- HfVI6 (C2/m), +1.5% biaxial strain in the (0001) plane, other dimensions held: LDA magnetic moment 0.00 μ_B/atom
- Sr2CoO2Cl2 (I4/mmm): PBEsol+SOC magnetic moment 0.34 μ_B/atom
- BaIr2Co (No. 160): HSE06 magnetic moment 0.63 μ_B/atom
- AuNiO2 (No. 194), on the lattice of AuRhO2: HSE12s magnetic moment 0.38 μ_B/atom
- Eu2O2Se (P-3m1), -1% uniaxial strain along [11-20]: r2SCAN magnetic moment 2.40 μ_B/atom
- rhombohedral BiFeO3, -1.5% uniaxial strain along [0001]: HSE06 magnetic moment 0.00 μ_B/atom; vs experiment: BiFeO3 (perovskite): saturation moment per atom 0.01 μB (in a saturating field, 5 K, weak ferromagnetism of canted antiferromagnet, epitaxial film, SQUID magnetometry)
- LaNiO2 (P4/mmm), -2.4% biaxial strain in the (001) plane, other dimensions held: LDA+U magnetic moment 0.21 μ_B/atom
- H4FeO2Br2 (No. 12): PBEsol+U magnetic moment 0.44 μ_B/atom
- B2 NiMn (Pm-3m), +4.5% uniaxial strain along [111]: HISS magnetic moment 2.50 μ_B/atom
- MnCoNi3 (Cm): r2SCAN+rVV10 magnetic moment 1.52 μ_B/atom
- TiFeNiAl (No. 216): HSE06 (remark: doubtful) magnetic moment 0.25 μ_B/atom
- NbCoNiAl (No. 216), at 4.5 GPa: r2SCAN magnetic moment 0.40 μ_B/atom
- K2V2Br5Cl (No. 38): HISS (remark: not the ground state) magnetic moment 0.60 μ_B/atom
- RbOsF6 (No. 166): r2SCAN+SOC magnetic moment 0.36 μ_B/atom
- Fe3Cu4Ga (P4/mmm), on the lattice of Fe3Co4Ga: HISS magnetic moment 1.24 μ_B/atom
- Fe7Ga (No. 139), -1.5% biaxial strain in the (110) plane: AM05 magnetic moment 2.05 μ_B/atom
- Sb2CrO2Se3 (I4/mmm): LDA magnetic moment 0.35 μ_B/atom
- MnRhCoSi (F-43m): OFR2 magnetic moment 1.25 μ_B/atom
- MoFe2GaN (No. 123): r2SCAN+rVV10 magnetic moment 0.81 μ_B/atom
- karelianite (V2O3): BEEF-vdW magnetic moment 0.80 μ_B/atom
- VSe (No. 194), -2.4% biaxial strain in the (0001) plane: LDA+SOC (remark: not the ground state) magnetic moment 1.10 μ_B/atom
- Ca2Rh3Li (R-3m): r2SCAN+D3(BJ) magnetic moment 0.15 μ_B/atom
- ReFe4 (No. 139): LDA magnetic moment 1.73 μ_B/atom
- BaCoAsO6 (No. 149), on the lattice of BaRhAsO6: r2SCAN+rVV10 magnetic moment 0.22 μ_B/atom
- NbRhCo4 (F-43m): TM magnetic moment 1.04 μ_B/atom
- MnAgZnIn (No. 99), -0.75% uniaxial strain along [110]: r2SCAN magnetic moment 0.88 μ_B/atom
- TiFeCoSi (F-43m), +1.5% biaxial strain in the (001) plane: HSE06 magnetic moment 0.25 μ_B/atom; vs experiment: unstrained TiFeCoSi (F-43m): saturation moment per atom 0.3108 μB (magnetometry)
- Ba2CuAuO4 (P4/mmm): PBEsol+D3(BJ) magnetic moment 0.00 μ_B/atom
- LaEuPo2 (No. 123): r2SCAN magnetic moment 1.75 μ_B/atom
- Fe2Ta2Te5Se (Pm): r2SCAN magnetic moment 0.47 μ_B/atom
- MoNiAl (No. 187): PBEsol (remark: doubtful) magnetic moment 0.08 μ_B/atom
- RbFeIrAs2 (I-4m2): r2SCAN magnetic moment 0.25 μ_B/atom